Computed values

Calculations on Li2Sr3Al2ON4 in No. 14 with HSE06 yield a computed minimum vertical gap between the valence and conduction bands of 3.46 eV.
With HSE06, we obtain for Ca2Sb2O7 in P21 a computed minimum vertical gap between the valence and conduction bands of 2.15 eV, a density of 5.12 g/cm^3 and a decomposition energy (negative if stable) of 109 meV/atom.
Calculations on Y2ZrO5 in No. 63 with HSE06 yield a computed minimum vertical gap between the valence and conduction bands of 5.95 eV.
With HSE06, we obtain for LiBeAlSi3As6 in No. 4 a computed minimum vertical gap between the valence and conduction bands of 1.67 eV and a computed Eg^SOC of 1.60 eV.
Calculations on pseudocubic Si3P4 in No. 215 with r2SCAN yield a computed minimum vertical gap between the valence and conduction bands of 0.72 eV.
With HSE06, we obtain for Sr2Si5N8 in No. 62 a computed minimum vertical gap between the valence and conduction bands of 4.60 eV. In experiments on Sr2Si5N8 (orthorhombic, Pmn21), the band gap is 4.68 eV (powder, diffuse reflection spectroscopy).
With HSE06, we obtain for GaV4Te4Se4 in No. 216 a computed minimum vertical gap between the valence and conduction bands of 1.22 eV.
With HSE06, we obtain for Cs2SnSe2S in No. 12 a computed minimum vertical gap between the valence and conduction bands of 3.00 eV and a computed Eg^SOC of 2.99 eV.
With HSE06, we obtain for Nd2GeO5 in No. 14 (remark: 4f levels left out) a computed minimum vertical gap between the valence and conduction bands of 5.68 eV.
Calculations on TiP2O6F2 in No. 164 with HSE06 yield a computed minimum vertical gap between the valence and conduction bands of 4.08 eV.
With HSE06, we obtain for BiAlO3 in No. 14 a computed minimum vertical gap between the valence and conduction bands of 4.07 eV.
With HSE06, we obtain for Ti(CO3)2 in No. 205 a computed minimum vertical gap between the valence and conduction bands of 3.84 eV.
Calculations on Tl2WO4 in Pnma with HSE06 yield a computed minimum vertical gap between the valence and conduction bands of 4.61 eV and a computed Eg^SOC of 4.19 eV.
With HSE06, we obtain for AgCu2Ga3O6 in No. 194 a computed minimum vertical gap between the valence and conduction bands of 3.18 eV, a computed Eg^SOC of 1.81 eV, a density of 6.59 g/cm^3 and a decomposition energy (negative if stable) of 29 meV/atom.
Calculations on NaCuTa2N4 in No. 164 with r²SCANh yield a computed minimum vertical gap between the valence and conduction bands of 1.99 eV, a computed Eg^SOC of 1.72 eV, a density of 8.66 g/cm^3 and a decomposition energy (negative if stable) of 68 meV/atom.
Calculations on Lu3AsS3 in No. 221 with HSE06 yield a computed minimum vertical gap between the valence and conduction bands of 0.89 eV and a computed Eg^SOC of 0.78 eV.